DFT results

[PET-OMAD-S (machine-learned potential)] Ti3Bi (I4/mcm): G_VRH = 43.77 GPa, VRH-averaged elastic modulus E = 113.9 GPa, C11 = 167.7 GPa, C12 = 70.60 GPa, C13 = 57.91 GPa, C33 = 152.7 GPa
[r2SCAN] RbAgZnS2 (Cmme), neutral Zn vacancy, 40-atom cell (remark: doubtful: the moment doesn't fit the electron count, so bands are partly filled on this k-mesh): calculated largest energy gap near the Fermi level = 2.413 eV, calculated E_LUMO − E_HOMO = 0.000 eV; vs experiment: undoped RbAgZnS2 (alloy, I4/mmm): band gap = 2.05 eV (UV-vis diffuse reflectance)
[HSE06] H2Hf2Pd (101) (#139), 6.1 Å thick: calculated E_gap = 0.00 eV
[HISS] CoRh2Pd12 (C2/m) (remark: doubtful: it includes the strain energy of another functional's geometry): excess enthalpy over a mechanical mixture of R-3m RhPd4 and R-3m CoPd4 = -113.1 meV atom⁻¹
[r²SCAN+D3(BJ)] Al4As3P (#31), neutral As monovacancy (V_As) (site 3 of 3), supercell size: 32 atoms: calculated E_LUMO − E_HOMO = 0.000 eV
[r²SCAN+D3(BJ)] Al2Te5 (#12), Ge substituting for Al (Ge_Al), 1/10 substitution: M_tot per cell = 1 μ_B, max. atomic spin moment m_s = 0.152 μ_B
[evGW0@PBEsol] AlBeInSe4 (#82), neutral Al-on-In antisite (Al_In), supercell size: 56 atoms: calculated largest energy gap near the Fermi level = 2.760 eV, calculated E_LUMO − E_HOMO = 2.760 eV
[PBEsol] As2HfNi (100) (#129), 3.8 Å thick: surface energy per unit area = 1.24 J/m2
[r²SCAN+rVV10] NbW3CoNi3Ge4 (Pm): E_form = -0.13 eV per atom
[r²SCAN+SOC] CuPd6Pt (#123), Zn substituting for Cu (Zn_Cu), 1/4 substitution: N(E) within ~0.4 eV of E_F = 1.289 states/eV per atom
[PBEsol] Cl4In2RbTl (#10): G_VRH = 6.91 GPa, VRH-averaged elastic modulus E = 18.73 GPa, highest phonon frequency at q = 0 for the cell used in the calculation = 150.3 cm^-1, Poisson's ratio from the Hill-averaged bulk and shear moduli = 0.355, longitudinal sound velocity v_l (polycrystalline) = 2.684 km s⁻¹, S-wave velocity of the polycrystalline material = 1.272 km s⁻¹
[BLYP] TiMnSb (P4/nmm), (100) surface, 6.1 Å film (remark: doubtful): N(E) within ~0.2 eV of E_F = 0.780 states/eV per atom, spin polarization ratio near the Fermi energy = -2.79 %, max. atomic spin moment m_s = 1.954 μ_B
[PBEsol] AuH2Li (11-20) (#166), 4.7 Å thick: ionization potential (IP) = 4.90 eV
[r2SCAN] CdMgO3Zn (#12), Ag substituting for Mg (Ag_Mg), 1/6 substitution: substitution energy = 6.00 eV
[r2SCAN] Cd3PbS4 (#6): calculated largest energy gap near the Fermi level = 1.359 eV, calculated E_LUMO − E_HOMO = 1.359 eV
[PBEsol] GaAlSSe2 (Cc), (010) surface, 17.2 Å film: ionization potential (IP) = 5.93 eV
[PBEsol] body-centered cubic sodium (111), 9.6 Å thick (remark: doubtful: the k-mesh, or the interpolation on it, may be too coarse): electron work function = 2.53 eV; vs experiment: Na (Im-3m): work function = 2.7 eV (polycrystal)
[HSE06] VSnO2 (R-3m), (11-20) surface, 6.1 Å film (remark: doubtful: it includes the strain energy of another functional's geometry): surface energy per unit area = 0.96 J/m2
[HSE06] CN3Nb8 (#164): N(E) within ~0.4 eV of E_F = 0.345 states/eV per atom
[optB88-vdW] Al3W (#12), Zr substituting for W (Zr_W) (11-fold site), 25% Zr doping: N(E) within ~0.4 eV of E_F = 0.356 states/eV per atom
[r2SCAN] CN3Zr4 (#2), P substituting for C (P_C), 1/4 substitution: N(E) within ~0.4 eV of E_F = 0.299 states/eV per atom
[vdW-DF-cx] Sc4BiS3 (Pmmm): N(E) within ~0.4 eV of E_F = 0.536 states/eV per atom
[LDA] SSe3SnV (#6), 2D form, 1 layer thick: magnetization M = 0.14 μB/atom
[r²SCAN+rVV10] scheelite lutetium phosphate (001), 13.7 Å thick: surface energy per unit area = 1.12 J/m2
[HSE06] B4Sc (100) (#127), 3.5 Å thick (remark: doubtful): calculated E_gap = 0.24 eV
[HSE06] As2Cs2In2O (010) (#12), 10.8 Å thick: calculated direct band gap = 1.558 eV
[LDA] F7In3Se (#156), 2D form, 1 layer thick: energy of cleavage = 0.10 J/m2
[r²SCAN+rVV10] titanium orthosilicate (10-10) (#186), 4.8 Å thick: calculated direct band gap = 1.175 eV
[PBEsol] GeO4Pb (#30): S-wave velocity of the polycrystalline material = 2.184 km s⁻¹, elastic-constant Debye temperature T_D = 326.5 K
[SevenNet-l3i5 (machine-learned potential)] C3HfTaV (#107): E_form = -0.64 eV per atom
[PBEsol] SeTe4Zn5 (#119): mean atomic volume = 26.7 Å³ per atom
[r2SCAN] Ge2Nb3SiTi3 (#157): N(E) within ~0.4 eV of E_F = 0.752 states/eV per atom